With GFN1-xTB (tight binding), we obtain for In3Ga2AlP6 in P3m1 a Voigt–Reuss–Hill shear modulus of 30.37 GPa, a polycrystalline Young's modulus (Hill) of 79.57 GPa, a c11 of 110.1 GPa, a c12 of 49.52 GPa, a c13 of 41.59 GPa and a c33 of 145.5 GPa.
Calculations on Ti2FeRh5B2 in P4/mbm with PBE yield a volume per atom of 12.7 Å^3/atom.
With WC, we obtain for Al8P7Sb in Cm (remark: doubtful) a m_e* of 0.33 m0.
Calculations on ZrAg in P4/mmm with EAM (force field) yield a Voigt–Reuss–Hill shear modulus of 27.92 GPa, a polycrystalline Young's modulus (Hill) of 77.57 GPa, an E − E(P4/nmm) of 17.40 meV per atom, a VRH Poisson's ratio of 0.389, a longitudinal wave speed c_L in a polycrystal of 4.344 km/s and a polycrystalline shear wave velocity of 1.851 km/s.
Calculations on a sheet of BiSbS3 with PBE yield a m_h* (harmonic average over directions) of 1.557 m0.
With PBE0@PBE, we obtain for Li2CaSiO4 in P3_121 (lattice parameters set to Li2SrSiO4 values) a calculated band-gap energy of 7.21 eV.
Calculations on hcp Ru in P63/mmc (at 16 GPa) with PBE yield a density of states within about 0.2 eV of the Fermi energy of 0.788 states/eV per atom.
Calculations on hexagonal WO3 in P6/mmm with r2SCAN yield a bulk modulus K of 194 GPa. As measured, WO3 (P21/c) has a bulk modulus of 27 GPa.
Calculations on TbNi4C4 in P4_2/nmc with PBE yield a unit-cell edge length a of 4.881 Å and a c-axis lattice parameter of 7.259 Å.
Calculations on ordered Ge0.3Si0.7 in Imm2 (at 4 GPa) with PBEsol yield a unit-cell edge length a of 3.835 Å, a b of 3.837 Å, a c-axis lattice parameter of 27.06 Å, a mass density of 3.457 g/cm^3, a mean nearest-neighbor separation of 2.337 Å and a shortest center-to-vertex distance in the Si coordination polyhedron of 2.325 Å.
Calculations on ordered Ge0.5Si0.5O2 in Cmmm ([100] axis strained uniaxially by +2%) with PBEsol yield a m_h* (harmonic average over directions) of 1.298 m0, a strain energy per atom of 4.815 meV per atom and a σ (uniaxial, tension positive) of 8.998 GPa.
With PBEsol, we obtain for cubic spinel ZnGa2O4 a wavenumber of the lowest-lying optical phonon at the Brillouin zone centre (negative if imaginary) of 127.0 cm⁻¹, an average electronic part of the relative permittivity of 4.196, a long-wavelength refractive index n_∞ averaged over polarisation directions of 2.048 and a birefringence (n_e − n_o) of 0.000. Measurements on it find an electronic permittivity of 3.78 (single crystal, infrared ellipsometry) and a refractive index of 1.936 (spinel, single crystal, at 800 nm, ellipsometry).
Calculations on Ni3Pd in P-6m2 with r2SCAN yield a net magnetization of 0.67 Bohr magnetons per atom. Experiment gives Ni0.75Pd0.25 (alloy, Fm-3m) a saturation moment per atom of 0.59 μB.
With AM05+U, we obtain for ordered CsCuCl1.5I1.5 in Cm a net magnetization of 0.16 Bohr magnetons per atom.
Calculations on SnPb2Se2Te in Immm with PBEsol yield a mass density of 7.783 g/cm^3, a mean nearest-neighbor separation of 3.027 Å, a unit-cell edge length a of 4.347 Å, a b of 6.158 Å, a c-axis lattice parameter of 13.05 Å and a mean Pb-site bond distance (CN = 6) of 3.108 Å.
Calculations on PdSe in F-43m with LDA yield a calculated band-gap energy of 0.00 eV. Experimentally, PdSe (P42/m) has a band gap of 0.2 eV (thermal gap).
Calculations on IrCo in R-3m ((0001) biaxial strain, ε = +1%) with PBEsol yield a unit-cell edge length a of 2.661 Å, a c-axis lattice parameter of 12.36 Å, a mass density of 16.51 g/cm^3, a mean nearest-neighbor separation of 2.569 Å, a shortest center-to-vertex distance in the Ir coordination polyhedron of 2.569 Å and a longest Ir–X distance (X = first-shell neighbor) of 2.661 Å.
Calculations on TaRuRhCo in Pmmm ([010] axis strained uniaxially by +3%) with PBEsol (remark: without LO-TO splitting) yield a top zone-centre optical mode of 226 cm⁻¹.
With PBEsol, we obtain for oxyvanite (V3O5) (-3% (001) biaxial strain, out-of-plane dimension fixed) a net magnetization of 0.53 Bohr magnetons per atom.
With GFN1-xTB (tight binding), we obtain for TaSi3CGe3 in Cm a wavenumber of the lowest-lying optical phonon at the Brillouin zone centre (negative if imaginary) of 52.99 cm⁻¹.
Calculations on ordered Mg0.25Zn0.75O in P3m1 ((11-20) biaxial strain, ε = +2.4%) with rigid-ion Morse (force field) yield a strain energy per atom of 6.850 meV per atom and an average in-plane normal stress (+ tensile, − compressive) of 4.095 GPa.
Calculations on ordered Ba0.5Sr0.5HfO3 in P4/mmm (-1.5% (001) biaxial strain, out-of-plane dimension fixed) with PBE yield a calculated E_g (direct) of 3.766 eV.
Calculations on YHg in Pm-3m with r2SCAN yield a volume per atom of 25.5 Å^3/atom. As measured, it has a volume of 24.92 Å³/atom (diffraction).
Calculations on CaCdF4 in P4/mmm ((100) biaxial strain, ε = +0.8%) with MS2 yield a m_h* (harmonic average over directions) of 2.027 m0.
Calculations on Co2NiSi6 in Immm (at 20 GPa) with r2SCAN yield a density of states within about 0.2 eV of the Fermi energy of 0.182 states/eV per atom.
With PBE, we obtain for ordered ZnS0.5Se0.5 in P-4m2 (+2% (001) biaxial strain, out-of-plane dimension fixed) a mean nearest-neighbor separation of 2.433 Å, a shortest center-to-vertex distance in the S coordination polyhedron of 2.412 Å and a longest S–X distance (X = first-shell neighbor) of 2.412 Å.
Calculations on GaAl5P6 in Cm ((100) biaxial strain, ε = +2%) with PBEsol yield a unit-cell edge length a of 16.53 Å, a b of 3.943 Å, a c-axis lattice parameter of 7.886 Å, a mass density of 2.598 g/cm^3, a mean nearest-neighbor separation of 2.381 Å and a shortest center-to-vertex distance in the Al coordination polyhedron of 2.381 Å.
Calculations on bcc W with PW91 yield a volume per atom of 16.1 Å^3/atom. In experiments on it, the volume is 15.85 Å³/atom (diffraction).
Calculations on ScSb5O12 in R-3m with PBEsol yield a m_e* of 0.92 m0.
With PBE+rVV10L, we obtain for Li4CaCdGe2 in R-3m an E_form of -0.33 eV atom⁻¹.
Calculations on Be3MgO4 in Pm with HSE06@PBE yield a calculated band-gap energy of 7.41 eV.
Calculations on In3AlAs4 in Cm with HSE06@PBE yield a calculated band-gap energy of 0.85 eV.